Relaxed structures from a DFT study of Sr on Zr's site in ZrSiO4 (I41/amd)

They can include metastable forms and reference structures, such as a clean host or a free molecule. Learned potentials proposed many of the starting structures, and made any amorphous part.

A periodic cell (O64Si16SrZr15, charge -2), relaxed in r2SCAN with forces of up to 0.13 eV/Å left:
96
Lattice="6.6226 -6.6226 5.988 6.6226 6.6226 5.988 -6.6226 -6.6226 5.988" pbc="T T T"
O -1.233 -1.654 2.689
O 1.232 -1.653 2.688
Si 0 -1.656 3.742
Zr 3.316 1.658 3.741
O 3.29 -2.877 4.151
O 3.292 -0.436 4.152
O 0.001 -2.889 4.793
O 0 -0.424 4.796
Si 3.233 -1.657 5.226
Zr 0 -4.963 5.25
O -4.522 -4.973 5.653
O -2.089 -4.96 5.673
O 2.09 -4.962 5.673
O 4.523 -4.972 5.654
O 2.091 1.648 5.673
O 4.523 1.66 5.653
O 1.984 -1.657 6.253
O 4.353 -1.657 6.356
Si -3.315 -4.964 6.735
Si 3.315 -4.964 6.736
Zr 0.001 -1.659 6.75
Sr 6.623 -1.655 6.736
Si 3.317 1.651 6.736
Zr 6.622 4.967 6.721
O 6.626 -3.925 7.116
O 6.624 0.614 7.114
O 6.621 -6.295 7.218
O 0.001 -6.185 7.178
O 0 -3.752 7.153
O 6.624 2.986 7.221
O -3.318 -6.19 7.797
O 3.318 -6.19 7.798
O -3.306 -3.757 7.818
O 3.306 -3.757 7.818
O 3.306 0.444 7.817
O 3.319 2.876 7.798
Zr -3.315 -8.278 8.224
Zr 3.315 -8.279 8.223
Si 0 -4.959 8.239
Si 6.623 -5.046 8.245
Zr 3.334 -1.657 8.228
Si 6.623 1.734 8.244
O -1.23 -8.28 8.61
O 1.23 -8.281 8.61
O -1.225 -1.657 8.664
O 1.225 -1.656 8.665
O 5.308 -1.658 8.856
O 7.937 -1.656 8.857
O 5.402 -4.988 9.32
O 7.843 -4.989 9.32
O -1.235 -4.923 9.283
O 1.236 -4.923 9.283
O 5.404 1.674 9.32
O 7.843 1.673 9.32
Si 0 -8.28 9.684
Zr 3.306 -4.964 9.728
Si 0 -1.656 9.73
Zr 3.31 1.65 9.73
Zr 9.938 1.651 9.73
Si 6.622 -1.657 9.776
O 3.332 -9.499 10.139
O 3.331 -7.058 10.14
O 3.266 -2.893 10.177
O 9.979 -2.893 10.177
O 3.267 -0.42 10.177
O 9.98 -0.42 10.176
O -0.001 -9.594 10.604
O 0 -6.965 10.603
O -0.001 -2.882 10.795
O 6.623 -2.887 10.85
O 0 -0.431 10.795
O 6.622 -0.427 10.85
Zr 0 -11.568 11.232
Si 3.39 -8.279 11.215
Zr 0.001 -4.991 11.232
Zr 6.625 -4.972 11.236
Si 3.302 -1.656 11.22
Si 9.943 -1.656 11.22
O 2.101 -4.962 11.641
O 4.534 -4.975 11.662
O 4.641 -8.279 12.239
O 2.27 -8.281 12.344
O 2.095 -1.656 12.307
O 4.528 -1.658 12.281
O 8.717 -1.657 12.281
O 11.15 -1.656 12.307
Si 3.307 -4.972 12.724
Zr 6.623 -1.656 12.725
O 6.624 -6.184 13.141
O 6.623 -3.752 13.166
O 3.317 -6.18 13.806
O 3.304 -3.746 13.786
Zr 3.288 -8.281 14.216
Si 6.623 -4.977 14.228
O 5.387 -5.013 15.271
O 7.86 -5.012 15.271

A periodic cell (O64Si16SrZr15), relaxed in r2SCAN with forces of up to 0.21 eV/Å left:
96
Lattice="6.6226 -6.6226 5.988 6.6226 6.6226 5.988 -6.6226 -6.6226 5.988" pbc="T T T"
O -1.195 -1.742 2.637
O 1.247 -1.684 2.743
Si -0.025 -1.685 3.75
Zr 3.309 1.641 3.766
O 3.304 -2.853 4.162
O 3.238 -0.428 4.163
O -0.13 -2.888 4.84
O -0.135 -0.46 4.812
Zr -0.01 -4.979 5.246
Si 3.146 -1.642 5.241
O -4.514 -4.97 5.655
O -2.09 -4.942 5.679
O 2.08 -4.888 5.659
O 4.525 -4.934 5.656
O 2.094 1.65 5.686
O 4.539 1.624 5.663
O 1.87 -1.682 6.228
O 4.258 -1.577 6.373
Si -3.315 -4.939 6.746
Si 3.306 -4.921 6.723
Zr -0.09 -1.671 6.726
Si 3.324 1.643 6.745
Sr 6.458 -1.756 6.802
Zr 6.672 4.947 6.751
O 6.722 -3.977 7.126
O 6.637 0.579 7.075
O 6.602 -6.333 7.242
O 0.057 -6.191 7.168
O -0.085 -3.753 7.202
O 6.647 2.937 7.185
O 3.299 -6.165 7.747
O -3.29 -6.16 7.822
O -3.361 -3.715 7.823
O 3.308 -3.722 7.822
O 3.279 0.449 7.842
O 3.357 2.876 7.793
Zr 3.394 -8.266 8.135
Si 6.622 1.687 8.232
Zr -3.291 -8.259 8.267
Si 6.647 -5.079 8.264
Si 0.01 -4.989 8.253
Zr 3.299 -1.626 8.269
O 1.308 -8.416 8.542
O 1.202 -1.663 8.638
O -1.233 -1.653 8.673
O -1.138 -8.132 8.755
O 7.919 -1.673 8.789
O 5.299 -1.665 8.893
O 1.243 -4.935 9.304
O 5.421 -4.94 9.32
O 5.399 1.638 9.306
O 7.832 1.682 9.319
O -1.178 -5.088 9.367
O 7.849 -5.054 9.358
Si 0.156 -8.465 9.651
Zr 3.341 -4.901 9.707
Si 0.012 -1.659 9.725
Zr 3.301 1.655 9.733
Zr 9.932 1.688 9.735
Si 6.632 -1.668 9.783
O 3.536 -7 9.975
O 3.277 -9.466 10.118
O 3.271 -2.86 10.205
O 10.015 -2.883 10.185
O 3.271 -0.411 10.206
O 9.986 -0.418 10.186
O -0.004 -9.66 10.655
O 0.717 -7.189 10.722
O 0.012 -2.883 10.795
O 0.027 -0.465 10.813
O 6.666 -0.436 10.847
O 6.668 -2.892 10.86
Si 3.301 -8.159 11.036
Si 9.98 -1.65 11.234
Zr 0.006 -11.645 11.259
Zr 6.615 -4.981 11.251
Zr 0.04 -4.896 11.275
Si 3.335 -1.636 11.265
O 1.772 -7.744 11.642
O 2.12 -4.924 11.636
O 4.536 -4.979 11.668
O 8.749 -1.653 12.265
O 11.202 -1.653 12.285
O 4.564 -1.641 12.335
O 4.203 -8.25 12.354
O 2.13 -1.647 12.357
Si 3.316 -4.961 12.736
Zr 6.662 -1.662 12.707
O 6.59 -6.212 13.135
O 6.585 -3.759 13.192
O 3.233 -6.19 13.802
O 3.349 -3.74 13.812
Si 6.606 -5.008 14.232
Zr 3.306 -8.255 14.355
O 5.377 -5.064 15.283
O 7.844 -5.028 15.277

A periodic cell (O64Si16SrZr15, charge -1, atomic moments summing to 0.9 μB), relaxed in r2SCAN with forces of up to 0.13 eV/Å left:
96
Lattice="6.6226 -6.6226 5.988 6.6226 6.6226 5.988 -6.6226 -6.6226 5.988" pbc="T T T"
O -1.229 -1.657 2.684
O 1.229 -1.656 2.685
Si -0.001 -1.659 3.741
Zr 3.316 1.659 3.742
O 3.292 -2.876 4.144
O 3.293 -0.435 4.144
O 0 -2.887 4.799
O 0 -0.43 4.799
Si 3.232 -1.656 5.213
Zr 0 -4.963 5.254
O -4.525 -4.972 5.656
O -2.091 -4.959 5.673
O 2.093 -4.959 5.672
O 4.527 -4.971 5.656
O 2.091 1.646 5.671
O 4.527 1.659 5.655
O 1.992 -1.655 6.252
O 4.348 -1.657 6.35
Si -3.315 -4.963 6.736
Si 3.317 -4.963 6.736
Zr -0.001 -1.655 6.742
Sr 6.622 -1.66 6.733
Si 3.316 1.65 6.735
Zr 6.623 4.966 6.731
O 6.624 -3.932 7.122
O 6.623 0.618 7.121
O 6.623 -6.289 7.219
O 0.001 -6.183 7.179
O 0.001 -3.747 7.156
O 6.623 2.975 7.219
O -3.32 -6.187 7.8
O 3.32 -6.187 7.799
O -3.307 -3.753 7.816
O 3.308 -3.753 7.816
O 3.308 0.44 7.816
O 3.32 2.874 7.799
Zr -3.317 -8.281 8.212
Zr 3.317 -8.28 8.218
Si 0.001 -4.957 8.236
Zr 3.327 -1.655 8.238
Si 6.623 -5.05 8.258
Si 6.623 1.734 8.258
O -1.232 -8.278 8.606
O 1.232 -8.278 8.605
O -1.222 -1.657 8.662
O 1.222 -1.657 8.662
O 5.324 -1.658 8.846
O 7.922 -1.658 8.847
O 5.403 -4.989 9.327
O 7.844 -4.989 9.327
O -1.231 -4.929 9.288
O 1.232 -4.928 9.288
O 5.401 1.673 9.325
O 7.844 1.673 9.326
Si 0.001 -8.28 9.67
Zr 3.31 -4.964 9.731
Si 0 -1.656 9.73
Zr 3.307 1.652 9.731
Zr 9.938 1.652 9.729
Si 6.622 -1.657 9.791
O 3.331 -9.501 10.132
O 3.33 -7.056 10.133
O 3.273 -2.887 10.171
O 9.973 -2.888 10.171
O 3.273 -0.425 10.171
O 9.974 -0.425 10.172
O 0 -9.579 10.613
O 0 -6.978 10.613
O -0.001 -2.878 10.798
O -0.001 -0.435 10.799
O 6.623 -2.89 10.854
O 6.623 -0.425 10.856
Zr 0.002 -11.574 11.222
Si 3.391 -8.279 11.199
Zr 0.001 -4.982 11.223
Zr 6.621 -4.974 11.248
Si 3.302 -1.656 11.224
Si 9.944 -1.656 11.223
O 2.097 -4.963 11.643
O 4.531 -4.976 11.66
O 4.63 -8.278 12.239
O 2.275 -8.281 12.337
O 2.09 -1.656 12.303
O 4.528 -1.656 12.281
O 8.719 -1.657 12.282
O 11.155 -1.657 12.304
Si 3.307 -4.972 12.724
Zr 6.622 -1.657 12.723
O 6.623 -6.189 13.145
O 6.624 -3.752 13.167
O 3.314 -6.182 13.804
O 3.302 -3.748 13.787
Zr 3.297 -8.276 14.225
Si 6.623 -4.978 14.225
O 5.392 -5.006 15.277
O 7.854 -5.007 15.277

A periodic cell (O168Si42SrZr41, charge -2), relaxed in r2SCAN with forces of up to 0.10 eV/Å left:
252
Lattice="-13.2452 0 5.988 -6.6226 -13.2452 0 3.3113 3.3113 14.9701" pbc="T T T"
O -4.326 -8.281 0.369
Si -3.309 -4.965 0.748
O -6.622 -10.576 1.13
O -6.621 -12.962 1.24
O -9.922 -12.817 1.815
O -3.292 -6.169 1.838
O -3.321 -3.74 1.817
Zr -3.311 -1.655 2.249
Si -6.621 -11.701 2.255
Si -6.626 -4.857 2.254
O -1.229 -1.708 2.684
O -5.393 -1.602 2.684
O -7.93 -8.279 2.868
O -5.303 -8.281 2.868
O -12.027 -11.599 3.316
O -7.839 -11.636 3.339
O -7.843 -4.919 3.337
O -5.407 -4.921 3.337
Zr -9.933 -11.585 3.744
Zr -9.937 -4.972 3.742
Zr -3.316 -4.971 3.744
Si -6.62 -1.628 3.744
Si -6.616 -8.279 3.789
O -9.975 -9.517 4.197
O -9.975 -7.039 4.198
O -3.255 -7.04 4.2
O -9.933 -2.875 4.163
O -3.318 -2.877 4.173
O -3.303 -0.435 4.172
O -13.188 -9.504 4.803
O -13.189 -7.051 4.803
O -6.621 -2.853 4.814
O -0.004 -0.459 4.815
O -6.622 -0.421 4.83
O -6.615 -9.507 4.872
O -6.616 -7.051 4.87
Zr -13.24 -11.58 5.242
Zr -6.622 -11.594 5.243
Si -9.927 -8.279 5.238
Zr -13.242 -4.979 5.234
Zr -6.628 -4.964 5.241
Si -9.933 -1.661 5.239
Si -3.312 -1.655 5.24
O -17.756 -11.61 5.649
O -15.324 -11.584 5.673
O -11.154 -11.605 5.67
O -8.712 -11.588 5.673
O -11.157 -4.95 5.67
O -8.718 -4.964 5.672
O -4.536 -4.965 5.671
O -2.092 -4.953 5.674
O -15.186 -8.28 6.245
O -11.127 -8.281 6.336
O -8.707 -8.279 6.314
O -4.516 -8.28 6.317
O -11.148 -1.68 6.314
O -8.714 -1.659 6.312
O -4.531 -1.652 6.314
O -2.094 -1.659 6.315
Si -16.551 -11.594 6.737
Si -9.934 -11.591 6.738
Zr -13.203 -8.284 6.748
Zr -6.616 -8.28 6.746
Si -9.938 -4.965 6.74
Si -3.316 -4.964 6.738
Zr -13.247 -1.7 6.726
Zr -6.626 -1.65 6.731
O -13.223 -10.378 7.165
O -6.621 -10.376 7.18
O -13.228 -6.199 7.166
O -6.633 -6.184 7.176
O -13.249 -3.773 7.157
O -6.634 -3.742 7.158
O -6.623 0.431 7.169
O 0 0.43 7.162
O -16.535 -10.392 7.828
O -9.932 -10.374 7.814
O -9.937 -6.185 7.812
O -3.315 -6.187 7.806
O -9.932 -3.751 7.817
O -3.321 -3.742 7.807
O -9.937 0.423 7.802
O -3.31 0.435 7.809
Si -13.241 -11.594 8.237
Zr -16.573 -8.28 8.226
Zr -9.927 -8.28 8.233
Zr -3.308 -8.281 8.233
Si -13.246 -4.982 8.235
Si -6.635 -4.959 8.233
Zr -9.941 -1.658 8.236
Zr -3.314 -1.654 8.237
Si 0.001 1.646 8.239
O -14.454 -8.286 8.655
O -12.009 -8.285 8.683
O -7.843 -8.279 8.661
O -5.4 -8.284 8.662
O -12.018 -1.709 8.675
O -7.847 -1.659 8.654
O -5.408 -1.652 8.655
O -1.221 -1.653 8.655
O -18.647 -11.64 9.326
O -14.458 -11.597 9.31
O -12.022 -11.592 9.309
O -14.462 -4.967 9.31
O -12.027 -4.976 9.306
O -7.851 -4.96 9.309
O -5.412 -4.957 9.292
O -1.22 1.641 9.309
O 1.221 1.648 9.309
Zr -16.555 -11.586 9.733
Si -13.248 -8.286 9.733
Si -6.623 -8.283 9.73
Zr -9.94 -4.965 9.737
Zr -3.319 -4.966 9.724
Si -13.248 -1.681 9.731
Si -6.629 -1.652 9.726
Si -0.001 -1.653 9.727
Zr -3.31 1.655 9.731
O -3.314 -0.429 10.138
O -16.499 -9.519 10.189
O -9.923 -9.5 10.157
O -9.928 -7.059 10.155
O -3.313 -7.07 10.151
O -9.929 -2.877 10.162
O -3.315 -2.863 10.151
O -9.929 -0.438 10.151
O -13.246 -9.504 10.809
O -6.637 -9.507 10.795
O -13.249 -7.065 10.806
O -6.623 -7.06 10.795
O -13.247 -2.89 10.815
O -6.628 -2.871 10.795
O -6.637 -0.431 10.795
O 0.013 -0.432 10.795
Si -16.539 -8.279 11.23
Si -9.931 -8.279 11.227
Si -3.311 -8.293 11.225
Zr -13.254 -4.973 11.225
Zr -6.629 -4.964 11.225
Si -9.933 -1.653 11.227
Si -3.313 -1.641 11.226
Zr -6.625 1.651 11.229
Zr 0.001 1.651 11.231
O -11.171 -4.969 11.638
O -4.543 -4.967 11.598
O -2.089 -4.967 11.597
O -4.532 1.657 11.65
O -2.094 1.653 11.648
O 2.094 1.66 11.649
O -17.774 -11.597 11.659
O -15.332 -11.606 11.66
O -8.738 -4.966 11.653
O -15.327 -8.279 12.318
O -11.156 -8.282 12.29
O -8.714 -8.274 12.3
O -4.55 -8.335 12.267
O -11.157 -1.646 12.294
O -8.717 -1.65 12.303
O -4.552 -1.6 12.268
O -2.074 -1.601 12.268
Zr -13.242 -8.282 12.726
Zr -6.617 -8.278 12.723
Si -9.962 -4.964 12.722
Si -3.315 -4.967 12.68
Zr -13.245 -1.659 12.719
Zr -6.619 -1.654 12.722
Zr -0.007 -1.658 12.722
Si -9.931 1.649 12.726
Si -3.312 1.655 12.725
O -13.247 -10.369 13.149
O -6.632 -10.374 13.144
O -13.248 -6.189 13.145
O -6.668 -6.185 13.127
O -13.246 -3.748 13.148
O -6.669 -3.746 13.126
O -6.631 0.442 13.148
O 0.008 0.439 13.144
O -3.314 -6.282 13.599
O -3.314 -3.652 13.6
O -16.553 -10.375 13.795
O -9.936 -10.353 13.778
O -9.99 -6.192 13.781
O -9.992 -3.736 13.779
O -9.937 0.432 13.801
O -3.312 0.448 13.802
Zr -9.935 -8.264 14.217
Zr -3.31 -8.26 14.229
Si -13.258 -4.968 14.216
Si -6.73 -4.965 14.209
Zr -9.938 -1.659 14.22
Zr -3.313 -1.674 14.228
Si -6.626 1.658 14.223
Si -0.001 1.655 14.221
O -14.461 -8.283 14.649
O -12.028 -8.279 14.64
O -5.422 -8.299 14.627
O -12.03 -1.652 14.639
O -5.425 -1.634 14.627
O -1.201 -1.634 14.629
O -7.853 -8.271 14.652
O -7.856 -1.658 14.653
O -7.993 -4.963 15.219
O -14.481 -4.968 15.273
O -12.052 -4.968 15.299
O -5.604 -4.966 15.332
O 1.217 1.637 15.292
O -7.846 1.657 15.293
O -5.408 1.674 15.293
O -1.218 1.674 15.292
Si -13.241 -8.281 15.719
Si -6.625 -8.28 15.718
Zr -9.973 -4.96 15.73
Sr -3.308 -4.968 15.719
Si -6.627 -1.649 15.718
Zr -9.932 1.654 15.717
Zr -3.312 1.699 15.709
O -16.554 -9.505 16.126
O -9.94 -9.472 16.136
O -9.953 -7.05 16.145
O -9.955 -2.863 16.14
O -3.314 -2.671 16.099
O -9.941 -0.43 16.144
O -3.314 -0.284 16.208
O -13.232 -9.5 16.788
O -13.244 -7.059 16.784
O -6.64 -7.076 16.805
O -13.249 -2.873 16.782
O -6.64 -2.853 16.806
O -6.618 -0.421 16.782
Si -9.938 -8.265 17.219
Zr -13.25 -4.967 17.215
Zr -6.595 -4.965 17.205
Si -9.94 -1.649 17.216
Zr -6.615 1.659 17.219
O -8.705 -4.962 17.62
O -8.712 1.658 17.636
O -11.146 -4.962 17.658
O -4.537 1.709 17.654
O -15.318 -8.331 18.257
O -11.153 -8.273 18.294
O -11.157 -1.656 18.29
O -8.717 -1.641 18.283
Zr -13.249 -8.279 18.714
Si -9.903 -4.965 18.709
Si -9.931 1.658 18.712
O -13.205 -6.187 19.118
O -13.207 -3.748 19.119
O -6.621 2.872 19.141
O -9.934 0.423 19.768
O -9.931 2.865 19.79
Si -13.137 -4.968 20.201
O -12.016 -1.664 20.64

A periodic cell (O168Si42SrZr41), relaxed in r2SCAN with forces of up to 0.13 eV/Å left:
252
Lattice="-13.2452 0 5.988 -6.6226 -13.2452 0 3.3113 3.3113 14.9701" pbc="T T T"
Si -3.31 -4.978 0.749
O -6.573 -10.625 1.137
O -6.646 -12.991 1.234
O -9.94 -12.812 1.82
O -3.374 -6.202 1.83
O -3.311 -3.758 1.822
Si -6.625 -4.896 2.231
Zr -3.311 -1.656 2.241
Si -6.625 -11.742 2.267
O -1.233 -1.724 2.677
O -5.4 -1.621 2.68
O -5.322 -8.275 2.82
O -7.951 -8.281 2.905
O -12.042 -11.572 3.328
O -7.848 -11.638 3.338
O -7.842 -4.954 3.312
O -5.415 -4.942 3.322
Zr -9.941 -11.586 3.749
Zr -9.934 -4.974 3.741
Zr -3.33 -4.951 3.744
Si -6.623 -1.647 3.747
Si -6.62 -8.279 3.804
O -10.008 -9.517 4.206
O -3.254 -7.054 4.221
O -10.004 -7.044 4.203
O -9.932 -2.88 4.165
O -3.331 -2.876 4.166
O -3.315 -0.436 4.162
O -13.31 -9.494 4.834
O -13.322 -7.083 4.817
O -6.626 -2.869 4.818
O -0.012 -0.462 4.805
O -6.632 -0.432 4.826
O -6.593 -9.509 4.871
O -6.598 -7.054 4.878
Zr -13.261 -11.603 5.244
Zr -6.634 -11.595 5.248
Si -9.968 -8.28 5.25
Zr -13.251 -4.987 5.227
Zr -6.629 -4.968 5.246
Si -9.931 -1.661 5.239
Si -3.32 -1.652 5.235
O -17.765 -11.617 5.636
O -11.176 -11.6 5.679
O -8.73 -11.589 5.671
O -15.345 -11.548 5.679
O -11.167 -4.968 5.672
O -8.717 -4.969 5.665
O -4.535 -4.97 5.659
O -2.093 -4.956 5.661
O -11.196 -8.281 6.325
O -8.743 -8.281 6.321
O -4.522 -8.282 6.34
O -11.149 -1.676 6.311
O -8.713 -1.654 6.316
O -2.099 -1.661 6.302
O -4.537 -1.649 6.311
O -15.652 -8.255 6.359
Si -16.576 -11.563 6.74
Si -9.949 -11.592 6.741
Zr -13.264 -8.295 6.722
Si -9.939 -4.969 6.735
Si -3.314 -4.969 6.727
Zr -13.248 -1.732 6.727
Zr -6.623 -1.658 6.74
Zr -6.628 -8.277 6.757
O -13.254 -3.801 7.147
O -0.003 0.442 7.147
O -13.272 -10.366 7.166
O -6.639 -10.367 7.179
O -13.272 -6.235 7.158
O -6.614 -6.182 7.19
O -6.613 -3.746 7.175
O -6.633 0.436 7.165
O -9.948 -10.372 7.813
O -16.649 -10.331 7.81
O -9.938 -6.189 7.807
O -3.319 -6.185 7.808
O -9.927 -3.752 7.81
O -3.326 -3.748 7.799
O -3.321 0.436 7.817
O -9.939 0.456 7.809
Si -13.261 -11.592 8.236
Zr -9.939 -8.28 8.236
Si -13.259 -5.01 8.226
Zr -9.938 -1.655 8.228
Zr -3.312 -1.652 8.224
Si -0.007 1.652 8.234
Zr -3.313 -8.288 8.251
Si -6.613 -4.962 8.255
Zr -16.549 -8.267 8.382
O -14.461 -8.297 8.64
O -12.036 -8.298 8.646
O -1.226 -1.612 8.624
O -7.85 -8.264 8.667
O -5.409 -8.285 8.664
O -12.018 -1.713 8.664
O -7.84 -1.651 8.664
O -5.399 -1.663 8.658
O -18.658 -11.677 9.341
O -14.483 -11.592 9.303
O -12.038 -11.588 9.304
O -14.481 -4.996 9.293
O -12.034 -4.996 9.286
O -7.834 -4.96 9.324
O -5.395 -4.959 9.342
O -1.228 1.642 9.306
O 1.215 1.656 9.302
Zr -16.576 -11.606 9.742
Si -13.242 -8.296 9.726
Si -6.626 -8.268 9.736
Zr -9.934 -4.967 9.722
Zr -3.298 -4.967 9.695
Si -13.249 -1.687 9.721
Si -6.616 -1.658 9.731
Si -0.005 -1.625 9.688
Zr -3.32 1.65 9.73
O -9.939 -7.064 10.146
O -3.264 -2.883 10.142
O -9.926 -0.442 10.144
O -16.498 -9.506 10.21
O -9.933 -9.502 10.152
O -3.357 -7.067 10.174
O -9.919 -2.879 10.15
O -3.352 -0.445 10.171
O -13.257 -9.511 10.799
O -6.646 -9.494 10.798
O -13.256 -7.075 10.786
O -6.6 -7.048 10.809
O -13.246 -2.898 10.796
O -6.609 -2.875 10.806
O -6.592 -0.443 10.81
O 0.009 -0.418 10.78
Si -9.931 -8.279 11.223
Si -3.324 -8.312 11.228
Zr -13.249 -4.979 11.199
Zr -6.622 -4.958 11.25
Si -9.926 -1.659 11.22
Si -3.295 -1.676 11.231
Zr -6.631 1.649 11.226
Zr 0 1.674 11.22
Si -16.539 -8.28 11.278
O -2.022 -5.109 11.518
O -11.159 -4.965 11.615
O -8.72 -4.975 11.648
O 2.093 1.646 11.64
O -2.095 1.662 11.647
O -17.776 -11.594 11.657
O -15.336 -11.617 11.656
O -4.46 -4.834 11.743
O -4.535 1.666 11.652
O -4.551 -8.365 12.284
O -15.324 -8.279 12.341
O -11.158 -8.288 12.284
O -8.712 -8.268 12.294
O -11.151 -1.646 12.28
O -8.707 -1.649 12.294
O -2.067 -1.615 12.287
O -4.481 -1.766 12.351
Si -3.165 -5.16 12.643
Zr -13.239 -8.289 12.723
Zr -6.617 -8.276 12.73
Si -9.956 -4.964 12.705
Zr -13.245 -1.652 12.696
Zr -6.617 -1.661 12.73
Zr 0.021 -1.609 12.676
Si -9.933 1.647 12.726
Si -3.312 1.687 12.717
O -13.253 -10.381 13.142
O -6.633 -10.363 13.146
O -13.237 -6.193 13.107
O -6.644 -6.177 13.137
O -13.237 -3.741 13.112
O -6.701 -3.747 13.131
O -6.608 0.429 13.149
O 0.011 0.455 13.13
O -3.305 -6.358 13.65
O -2.588 -3.883 13.708
O -16.552 -10.376 13.793
O -9.931 -10.341 13.787
O -9.989 -6.19 13.765
O -9.976 -3.737 13.764
O -9.936 0.43 13.797
O -3.314 0.473 13.8
Zr -3.316 -8.356 14.248
Zr -9.935 -8.252 14.214
Si -13.251 -4.967 14.159
Si -6.746 -4.961 14.216
Zr -9.937 -1.663 14.208
Si -6.619 1.65 14.221
Si -0.003 1.663 14.217
Zr -3.275 -1.544 14.262
O -12.028 -8.296 14.627
O -5.419 -8.297 14.645
O -1.531 -4.431 14.619
O -7.839 -1.665 14.641
O -5.4 -1.661 14.638
O -12.028 -1.627 14.611
O -1.187 -1.607 14.611
O -14.464 -8.28 14.655
O -7.851 -8.261 14.651
O -14.471 -4.967 15.214
O -12.041 -4.969 15.241
O -7.993 -4.992 15.236
O -5.625 -4.897 15.339
O -7.839 1.65 15.289
O 1.213 1.633 15.288
O -5.401 1.67 15.292
O -1.224 1.667 15.287
Si -13.236 -8.293 15.712
Si -6.63 -8.273 15.725
Zr -9.964 -4.968 15.706
Si -6.619 -1.66 15.718
Zr -9.931 1.643 15.706
Zr -3.316 1.723 15.727
Sr -3.439 -5.067 15.8
O -3.296 -2.695 16.043
O -16.558 -9.513 16.122
O -9.938 -9.469 16.148
O -9.954 -7.052 16.134
O -9.957 -2.876 16.133
O -9.917 -0.441 16.131
O -3.306 -0.317 16.171
O -13.27 -2.861 16.709
O -13.231 -9.508 16.788
O -13.217 -7.069 16.77
O -6.632 -7.063 16.808
O -6.655 -2.859 16.812
O -6.612 -0.431 16.78
Zr -13.201 -4.964 17.095
Si -9.946 -8.254 17.222
Zr -6.634 -4.959 17.236
Si -9.927 -1.657 17.203
Zr -6.618 1.65 17.215
O -11.149 -5.018 17.6
O -8.712 1.638 17.631
O -8.723 -4.966 17.662
O -4.534 1.686 17.65
O -15.326 -8.346 18.254
O -11.164 -8.274 18.297
O -8.719 -1.676 18.287
O -11.148 -1.629 18.269
Zr -13.259 -8.286 18.706
Si -9.957 -4.983 18.702
Si -9.933 1.624 18.7
O -13.027 -3.698 18.942
O -13.283 -6.16 19.085
O -6.616 2.871 19.138
O -9.936 0.396 19.764
O -9.93 2.824 19.787
Si -13.245 -4.856 20.014
O -12.019 -1.687 20.638

A periodic cell (O64Si16SrZr15), relaxed in HSE06 with forces of up to 0.12 eV/Å left:
96
Lattice="6.6226 -6.6226 5.988 6.6226 6.6226 5.988 -6.6226 -6.6226 5.988" pbc="T T T"
O -1.193 -1.733 2.637
O 1.242 -1.68 2.737
Si -0.025 -1.682 3.751
Zr 3.312 1.64 3.765
O 3.299 -2.851 4.157
O 3.248 -0.434 4.158
O -0.127 -2.883 4.843
O -0.133 -0.464 4.819
Si 3.148 -1.645 5.241
Zr -0.008 -4.978 5.253
O 4.522 -4.932 5.65
O -4.509 -4.967 5.654
O -2.093 -4.942 5.677
O 2.086 -4.892 5.654
O 2.101 1.645 5.68
O 4.535 1.623 5.659
O 1.868 -1.679 6.222
O 4.251 -1.586 6.38
Si -3.313 -4.938 6.749
Si 3.308 -4.921 6.722
Zr -0.083 -1.671 6.725
Si 3.325 1.641 6.745
Sr 6.457 -1.748 6.805
Zr 6.67 4.956 6.75
O 6.711 -3.977 7.122
O 6.634 0.594 7.067
O 6.606 -6.326 7.244
O 0.053 -6.188 7.169
O -0.076 -3.755 7.194
O 6.645 2.941 7.183
O -3.289 -6.157 7.829
O 3.302 -6.16 7.75
O -3.359 -3.721 7.832
O 3.31 -3.724 7.826
O 3.284 0.449 7.848
O 3.359 2.869 7.796
Zr 3.39 -8.267 8.135
Si 6.621 1.692 8.233
Zr -3.291 -8.261 8.267
Si 6.646 -5.073 8.267
Si 0.012 -4.985 8.254
Zr 3.302 -1.628 8.279
O 1.303 -8.426 8.533
O 1.205 -1.663 8.639
O -1.135 -8.155 8.743
O -1.223 -1.653 8.665
O 7.922 -1.669 8.793
O 5.305 -1.661 8.894
O 1.241 -4.931 9.309
O 5.424 -4.942 9.328
O 5.403 1.641 9.312
O 7.827 1.683 9.324
O -1.174 -5.074 9.37
O 7.846 -5.048 9.363
Si 0.155 -8.478 9.644
Zr 3.338 -4.904 9.704
Si 0.016 -1.654 9.724
Zr 3.3 1.656 9.733
Zr 9.934 1.686 9.736
Si 6.637 -1.666 9.786
O 3.519 -7.003 9.97
O 3.279 -9.463 10.108
O 3.274 -2.857 10.203
O 10.02 -2.88 10.184
O 3.274 -0.415 10.204
O 9.994 -0.422 10.182
O -0.005 -9.666 10.653
O 0.725 -7.215 10.72
O 0.013 -2.874 10.799
O 0.027 -0.462 10.814
O 6.667 -2.884 10.869
O 6.664 -0.44 10.857
Si 3.285 -8.161 11.033
Si 9.982 -1.65 11.234
Zr 0.006 -11.643 11.256
Zr 6.615 -4.98 11.252
Zr 0.04 -4.883 11.273
Si 3.334 -1.636 11.266
O 1.739 -7.76 11.599
O 2.122 -4.926 11.636
O 4.532 -4.982 11.666
O 8.756 -1.651 12.269
O 11.197 -1.653 12.293
O 4.557 -1.642 12.341
O 4.172 -8.249 12.357
O 2.133 -1.646 12.362
Si 3.316 -4.964 12.738
Zr 6.659 -1.662 12.712
O 6.593 -6.21 13.13
O 6.588 -3.769 13.181
O 3.235 -6.185 13.813
O 3.345 -3.745 13.817
Si 6.608 -5.01 14.23
Zr 3.315 -8.258 14.365
O 5.38 -5.06 15.282
O 7.843 -5.029 15.279
